At the GAM level, H3Np (space group P-3m1, trigonal) (+3.6% biaxial (0001) strain at constant perpendicular cell length) shows a net magnetic moment of 0.00 μB per atom. According to DFT-r2SCAN, Cs2CrBr6 (space group Fm-3m) has a net magnetic moment of 0.27 μB per atom. According to DFT-r2SCAN, Cs4O4Rh (space group C2/m, monoclinic) has a net magnetic moment of 0.33 μB per atom. According to vdW-DF-C09, Se4Te2VW2 (space group P3m1, trigonal) has a net magnetic moment of 0.10 μB per atom. At the DFT-r2SCAN level, Ba2FeRuS6 (space group Fm-3m, cubic) shows a net magnetic moment of 0.79 μB per atom. According to DFT-r2SCAN, Cr2N5TiZr2 (space group R3m, rhombohedral) has a net magnetic moment of 0.46 μB per atom. When Cu2MnSn (Fm-3m) is measured, the saturation moment per atom is 1.02 μB (printed as average moment per Mn atom). At the DFT (LDA) level, Cu2MnSn (space group I4/mmm, tetragonal) (remark: not the ground state) shows a net magnetic moment of 0.00 μB per atom. At the DFT-HSE06 level, FeNiCu2 (space group P4mm) shows a net magnetic moment of 0.92 μB per atom. At the r2SCAN+SOC level, GdMoO4 (space group I41/amd) shows a net magnetic moment of 1.33 μB per atom. According to DFT-r2SCAN, Ru2Cu7Al3 (space group I-4m2) (+3% biaxial strain in the (001) plane) has a net magnetic moment of 0.07 μB per atom. At the HISS level, CaO6Pb2Ru (space group R3, rhombohedral) (R3 atomic arrangement with 43% mixed pairs) shows a net magnetic moment of 0.20 μB per atom. According to PBEsol+SOC, CrFeSi2 (space group Fm-3m) has a net magnetic moment of 0.35 μB per atom. At the DFT-HSE06 level, CrCo2Ir2ZnGa2 (space group P4mm) shows a net magnetic moment of 0.69 μB per atom. According to r2SCAN+rVV10, S8Ta2VW (space group P3m1, trigonal) (remark: doubtful) has a net magnetic moment of 0.08 μB per atom. According to DFT-r2SCAN, Co5Ge4Ni2 (space group P3m1, trigonal) has a net magnetic moment of 0.56 μB per atom. According to DFT-PBEsol, Ga2MgMnRu4 (space group P4/mmm, tetragonal) (pressure: 2.5 GPa) has a net magnetic moment of 0.25 μB per atom. In experiments on unstrained FeNi3 (Pm-3m), the saturation moment per atom is 1.183 μB (magnetic induction). According to DFT-r2SCAN, FeNi3 (space group Pmmn, orthorhombic) (biaxially strained by -3% in the (001) plane) has a net magnetic moment of 1.24 μB per atom. At the PBEsol+SOC level, CuMn2Se4 (space group C2/m) (remark: doubtful: the result may owe much to the strain of another method's geometry) shows a net magnetic moment of 1.00 μB per atom. According to DFT-PBEsol, Ir2PuSi2 (space group P4/nmm, tetragonal) (+2.25% [110] uniaxial strain, lateral dimensions fixed) (remark: not the ground state) has a net magnetic moment of 1.01 μB per atom. According to LDA+U, Ca2CuO8PbSi2 (space group P-3m1, trigonal) has a net magnetic moment of 0.07 μB per atom. At the DFT-r2SCAN level, O7Ti2V2 (space group Fd-3m, cubic) shows a net magnetic moment of 0.36 μB per atom. At the DFT-r2SCAN level, CrFe5Ga2 (space group I4/mmm, tetragonal) (remark: doubtful: it relaxed to a cell whose proportions differ from the given one's by over 8%) shows a net magnetic moment of 1.48 μB per atom. In experiments on unstrained Co2FeGa (Fm-3m), the saturation moment per atom is 1.26 μB. At the DFT-r2SCAN level, full-Heusler Co2FeGa (+1.6% biaxial (001) strain at constant perpendicular cell length) shows a net magnetic moment of 1.31 μB per atom. At the DFT-PBEsol level, Cr3MnTe4 (space group P-42m, tetragonal) shows a net magnetic moment of 0.10 μB per atom.